With DFT (PBEsol), we obtain for NbTa2C3 in I4/mmm a lattice parameter along the a axis of 3.142 Å, a c lattice constant of 13.35 Å, a ρ of 12.37 g/cm3, an average nearest-neighbor distance of 2.206 Å and a shortest nearest-neighbor distance of 2.190 Å.
With MACE-MPA-0+D3(BJ) (machine-learned potential), we obtain for SnGeO4 in I41md an average volume per atom of 11.0 Å^3/atom.
With PBE+D3(BJ), we obtain for hcp Lu an electronic DOS in a window of about ±0.2 eV centered on the Fermi energy of 1.738 states/eV per atom and an average Fermi velocity of 2.931 10⁵ m/s.
With DFT (PBEsol), we obtain for Cr2Nb2CN (110) in P4mm (8.6 Å thick layer) (remark: doubtful) an average nearest-neighbor distance of 2.014 Å, a distance between the top and bottom atomic planes of the slab of 6.847 Å and a shortest nearest-neighbor distance of 1.931 Å.
With DFT (PBEsol), we obtain for CoZrH3 (100) in Cmcm (3.5 Å thick layer) an electronic DOS in a window of about ±0.2 eV centered on the Fermi energy of 0.415 states/eV per atom, an electron spin polarization in an energy window around EF of -20.99 % and a maximum atom-resolved spin moment of 0.895 μB.
Calculations on In substituting for Ti in cubic SrTiO3 in Pm-3m (25% In) with DFT (PBEsol) yield a lattice parameter along the a axis of 3.959 Å, an average distance from the dopant site to its 6 nearest neighbors of 2.084 Å and a lattice volume change on a per-atom basis of 5.640 %.
Calculations on B20 NiSi (001) in P213 (4.5 Å thick layer) with optB86b-vdW yield a workfunction of 4.89 eV. Experiment gives NiSi (Pnma) a work function of 4.82 eV.
Calculations on Zn2CdO3 (11-20) in P3m1 (6.7 Å thick layer) with PBEsol+D3 (remark: doubtful: it includes the strain energy of another functional's geometry) yield a surface energy γ of 1.17 J m⁻².
Calculations on the (110) surface of Cu4OSe in P-43m (13.2 Å film) with DFT (PBE) yield an EA of 4.68 eV.
Calculations on a thin film exposing the (100) face of SnO2 (thickness ≈ 7 Å) with DFT (PBEsol) yield an EA of 6.39 eV.
With rVV10, we obtain for Mo2S3Se in Pmn21 a theoretical widest DOS gap near the Fermi level EF of 0.707 eV and a theoretical gap between the highest occupied and lowest unoccupied levels of 0.707 eV. Measurements on Mo2S3Se (alloy, P63/mmc) find an optical gap of 1.79 eV (1 layer, photoluminescence).
With HSE06 hybrid DFT, we obtain for HfSiSe in P4/nmm a theoretical VBM–CBM gap of 0.00 eV.
With DFT (PBE), we obtain for L12 Cu3Pt an average volume per atom of 12.9 Å^3/atom.
Calculations on the (001) surface of Co2C in Pnnm (4.2 Å film) with DFT-LDA yield an average nearest-neighbor distance of 1.813 Å, a distance between the top and bottom atomic planes of the slab of 2.846 Å and a shortest nearest-neighbor distance of 1.784 Å.
With DFT (PBE), we obtain for AlScO3 (11-20) in R3c (5.1 Å thick layer) a theoretical min. direct gap of 3.849 eV.
With DFT (PBE), we obtain for Co (001) in Fd-3m (7.6 Å thick layer) a workfunction of 4.39 eV. Measurements on Co (P63/mmc) find a work function of 5 eV (UPS).